Ga2 In1 P3 (Imm2), P = 2 GPa | LDA | volume: 21 Å³ per atom
B3 magnesium telluride | PBEsol (remark: doubtful) | volume: 33 Å³ per atom; vs measured: MgTe (P63mc): volume = 32.42 Å³/atom (diffraction)
AlNbO4 (Cmmm), +3% uniaxial strain along [001] | PBE | volume: 11 Å³ per atom
Ga2 In1 N3 (Cm), -3% (001) biaxial strain | GFN1-xTB (tight binding) | volume: 14 Å³ per atom
V2NbN3 (P-6), +1.5% biaxial strain in the (0001) plane | PBEsol | volume: 10 Å³ per atom
1T-platinum ditelluride | LDA | volume: 23 Å³ per atom; vs measured: volume = 24.43 Å³/atom (diffraction)
Mo2 P1 Te2 (R-3m) | LDA | computed band gap: 0.0 eV
Bi3 S3 Sb1 Te3 (R3m), uniaxially strained by +2% along [1-100], zero transverse strain | PBE+D3(BJ) (remark: doubtful: the k-points may have missed a band edge, or a crossing of bands) | computed smallest direct gap: 0.478 eV